Computed values

SrAuP (P$\bar{6}$m2, #187) / r2SCAN / unit-cell edge length a: 4.307 Å / c-axis lattice parameter: 4.340 Å / ρ$_{calc}$: 7.517 g/cm^3 / average nearest-neighbor distance: 2.758 Å
Pt2CuIn (Cmmm) / PET-MAD-S 1.6 (machine-learned potential) / minimum optical phonon frequency ω$_{min}$ at the Γ point (imaginary modes negative): 26.18 cm-1
gallium oxide (Pnma, #62) / HSE06 (remark: doubtful: the cells may differ in a second way, such as a distortion that only some of them made, so their differences needn't come from the stated change) / computed minimum direct energy gap: 3.539 eV [lab value: Ga2O3 (β, C2/m): smallest direct gap = 4.9 eV (ARPES)]
LaPdGa$_2$Si (I4mm, #107) / PBEsol / C$_{33}$: 148.1 GPa / C$_{44}$: 59.26 GPa / ν$_{VRH}$: 0.296 / polycrystalline longitudinal elastic wave velocity v$_l$: 4.714 km/s / shear sound speed (polycrystalline): 2.535 km/s / Debye temperature from elastic constants: 316.1 K
Cd2SnSiAsSb3 (P1) / PET-OMat-S (machine-learned potential) / enthalpy of formation: 0.00 eV atom⁻¹
TaRhCu$_2$ (I4/mmm, #139) / HSE06 / computed VBM–CBM gap: 0.00 eV
Mo4Se5STe2 (P1) / DD-r2SCANH / computed minimum direct energy gap: 1.591 eV
H$_6$O$_2$ICl (R3m, #160), (0001)-plane biaxial strain: -2% / r2SCAN+rVV10 / ΔE vs. the undeformed cell: 1.231 meV atom⁻¹ / mean biaxial stress (tension positive): -0.661 GPa
CsCdSb (P6$_3$/mmc, #194) / r2SCAN (remark: without LO-TO splitting) / highest Γ-point phonon frequency: 159 cm-1
NaLa$_2$TaSO$_5$ (Pc, #7) / MACE-MPA-0+D3(BJ) (machine-learned potential) / G$_{Hill}$: 30.36 GPa / Young's modulus (Voigt–Reuss–Hill average): 78.20 GPa / highest zone-center phonon frequency of the computed cell: 691.1 cm-1 / ΔE$_{mix}$ vs. P21/c NaLa$_2$TaO$_6$ and P21/c NaLa$_2$TaS$_6$: 46.97 meV atom⁻¹ / ν$_{VRH}$: 0.288 / polycrystalline longitudinal elastic wave velocity v$_l$: 4.095 km/s
PbSnSeS (Pmm2, #25) / HISS / V/N: 27.2 Å³ per atom
alpha-tin selenide (Pnma, #62), +2.25% shear, axes [010] and [100] / r2SCAN+rVV10 / minimum optical phonon frequency ω$_{min}$ at the Γ point (imaginary modes negative): 33.24 cm-1
LaAgOSe (P4/nmm), -1% uniaxial strain along [001] / r2SCAN / unit-cell edge length a: 4.139 Å / c-axis lattice parameter: 9.327 Å / ρ$_{calc}$: 7.102 g/cm^3 / average nearest-neighbor distance: 2.579 Å / minimum first-shell distance around O: 2.392 Å / distance from oxygen to the furthest atom in its first coordination sphere: 2.392 Å [lab value: unstrained LaAgOSe (P4/nmm): a = 4.125, c = 9.3 Å]
CuHg$_2$BS$_4$ (I$\bar{4}$, #82) / r2SCAN (remark: without LO-TO splitting) / highest Γ-point phonon frequency: 600 cm-1
MgLaNi$_2$Ga$_2$ (P$\bar{3}$m1, #164) / PBEsol / electronic DOS in a window of about ±0.2 eV centered on the Fermi energy: 0.623 states/eV per atom / G$_{Hill}$: 39.77 GPa / Young's modulus (Voigt–Reuss–Hill average): 104.2 GPa / C$_{11}$: 173.7 GPa / C$_{12}$: 64.70 GPa / C$_{13}$: 53.56 GPa
MAX-phase V$_2$GaC, (0001)-plane biaxial strain: +1.5% / r2SCAN / unit-cell edge length a: 2.961 Å / c-axis lattice parameter: 12.64 Å / ρ$_{calc}$: 6.355 g/cm^3 / average nearest-neighbor distance: 2.189 Å / minimum first-shell distance around Ga: 2.693 Å / distance from gallium to the furthest atom in its first coordination sphere: 2.961 Å [lab value: unstrained V2GaC (MAX phase, P63/mmc): a = 2.93, c = 12.84 Å; unstrained V2GaC (P63/mmc): density = 6.39 g/cm³ (theoretical density from lattice parameters)]
TlLiCd$_3$O$_4$ (Cm, #8) / r2SCAN / enthalpy of formation: -1.20 eV atom⁻¹
Ag$_2$Ge$_4$Sb$_5$As (Cm, #8) / r2SCAN / ⟨d$_{NN}$⟩ (Ag site, 4-fold coordination): 2.676 Å
Y3RhAl3Sn2 (P-62m) / MACE-MPA-0 (machine-learned potential) / enthalpy of formation: -0.76 eV atom⁻¹
CuPd$_2$In$_3$ (P$\bar{3}$m1, #164) / r2SCAN / ρ$_{calc}$: 10.00 g/cm^3 / average nearest-neighbor distance: 2.805 Å / unit-cell edge length a: 4.596 Å / c-axis lattice parameter: 5.637 Å / ⟨d$_{NN}$⟩ (Cu site, 8-fold coordination): 2.811 Å
BaAg2Al (R-3m), on the lattice of BaCu2Al / LDA / electronic DOS in a window of about ±0.2 eV centered on the Fermi energy: 0.494 states/eV per atom / ⟨v$_F$⟩: 6.242 10⁵ m/s
vanadium tetraphosphide (C2/c, #15), under biaxial strain of -2.4% in the (100) plane, other dimensions fixed / PBEsol / electronic DOS in a window of about ±0.2 eV centered on the Fermi energy: 0.421 states/eV per atom / ΔE vs. the undeformed cell: 16.38 meV atom⁻¹ / mean biaxial stress (tension positive): -7.582 GPa
YSc5Se3S3 (Cm) / LDA (remark: doubtful: it includes the strain energy of another functional's geometry) / enthalpy of formation: -2.01 eV atom⁻¹
GaAl$_2$P$_2$As (I$\bar{4}$m2, #119), [110] axis strained uniaxially by +3% / r2SCAN / ΔE vs. the undeformed cell: 5.608 meV atom⁻¹ / axial stress under uniaxial loading (tensile positive): 2.941 GPa
TaCoAl (Imma, #74) / HSE06 / electronic DOS in a window of about ±0.2 eV centered on the Fermi energy: 0.585 states/eV per atom
ordered Mo$_{0.5}$W$_{0.5}$Ge$_2$ (Cmmm, #65), at p = 6 GPa / WC / V/N: 14.5 Å³ per atom
scandium disilicide (P2$_1$/m, #11), lattice fixed to that of TiSi$_2$ / MS0 / electronic DOS in a window of about ±0.2 eV centered on the Fermi energy: 0.315 states/eV per atom
CaYRh2 (Cmmm) / BEEF-vdW / V/N: 20.6 Å³ per atom
Sr$_3$Al$_2$As$_4$ (C2/c, #15) / PBEsol (remark: without LO-TO splitting) / highest Γ-point phonon frequency: 344 cm-1
PdIn (R$\bar{3}$m, #166) / PBEsol / unit-cell edge length a: 4.586 Å / c-axis lattice parameter: 5.648 Å / ρ$_{calc}$: 10.71 g/cm^3 / average nearest-neighbor distance: 2.810 Å / average distance between In and its 8 nearest neighbours: 2.814 Å
Mo$_6$As$_5$P (P$\bar{6}$2m, #189) / PBEsol / polycrystalline longitudinal elastic wave velocity v$_l$: 6.464 km/s / shear sound speed (polycrystalline): 3.681 km/s / Debye temperature from elastic constants: 488.4 K
Ca$_2$AgAs (Fm$\bar{3}$m, #225) / MACE-MPA-0 (machine-learned potential) / bulk modulus B$_0$: 39 GPa